We ran PBE on LuO₄Ta (P-4m2) (remark: doubtful) and found that its electron band mass is 0.70 m_0.
We ran PBE on LiPt2 (Fd-3m) and found that its longitudinal wave velocity of the polycrystalline aggregate is 4.245 km s⁻¹, its vt (polycrystal) is 2.348 km s⁻¹ and its θD from elastic constants is 302.3 K.
We ran PET-MAD-S 1.6 (machine-learned potential) on InN₂Y (R-3m) and found that its formation enthalpy is -1.00 eV/atom.
We ran LDA on ordered Na₀.₅Li₀.₅Br (P4/mmm) and found that its elastic stiffness constant C13 is 12.78 GPa, its elastic stiffness constant C33 is 61.15 GPa, its elastic stiffness constant C44 is 13.49 GPa, its polycrystalline Poisson's ratio ν (Hill average) is 0.253, its longitudinal wave velocity of the polycrystalline aggregate is 3.815 km s⁻¹ and its vt (polycrystal) is 2.193 km s⁻¹.
We ran PBEsol on AlIn₂Sb₃ (P3m1) and found that its V/N is 32.8 Å3/atom.
We ran rigid-ion Morse (force field) on rutile O₂Sn ((001) in-plane biaxial strain of +3%) and found that its V/N is 12.5 Å3/atom. Experiment gives unstrained O2Sn (P42/mnm) a volume of 11.91 Å³/atom (diffraction).
We ran PBE0 on GaSb-I and found that its calculated lowest direct bandgap is 1.348 eV. When it is measured, the band gap is 0.8 eV (80 K, optical absorption edge).
When SSeZr (P3m1) is calculated with r2SCAN+rVV10, the V/N is 24.2 Å3/atom.
We ran PBEsol on FeSe₂ (Pnnm) (lattice fixed to that of FeTe₂) and found that its magnetic moment per atom is 0.54 μB per atom.
We ran vdW-DF-cx on HfO₆Pb₂Zr (Pmm2) and found that its calculated VBM–CBM gap is 2.22 eV.
When hcp Co ((0001) in-plane biaxial strain of -1%) is calculated with PBE, the DOS within ~0.2 eV of EF is 0.846 states/eV per atom, the spin polarization around the Fermi energy is -62.65 % and the largest local spin magnetic moment μ_spin is 1.639 μB. Experiment gives unstrained Co (P63/mmc) an ordered moment of 1.71 μB (powder, for Co).
We ran r2SCAN on HgPt₃ (Pm-3m) and found that its minimum optical phonon frequency ω_min at the Γ point (imaginary modes negative) is 95.51 cm⁻¹.
When zinc blende AlAs (F-43m) ((111) in-plane biaxial strain of -1%) is calculated with PET-MAD-S 1.6 (machine-learned potential), the V/N is 22.6 Å3/atom. In experiments on unstrained AlAs (F-43m), the volume is 22.67 Å³/atom (diffraction).
We ran PBE on WZ InP ([0001] axis strained uniaxially by +1.5%) and found that its hole effective mass mh* harmonically averaged over directions is 0.107 m_0, its elastic strain energy is 1.826 meV/atom and its longitudinal stress in uniaxial tension (+) or compression (−) is 1.571 GPa. As measured, InP (P63mc) has a hole mass of 0.25 m_e (nanostructure, in the basal plane, magneto-photoluminescence up to 29 T).
We ran r2SCAN on gamma-Ge₃N₄ and found that its calculated lowest direct bandgap is 2.680 eV.
We ran MACE-MPA-0 (machine-learned potential) on anti-Ruddlesden-Popper Ca₄OSb₂ (I4/mmm) and found that its V/N is 26.3 Å3/atom. In experiments on it, the volume is 25.53 Å³/atom (diffraction).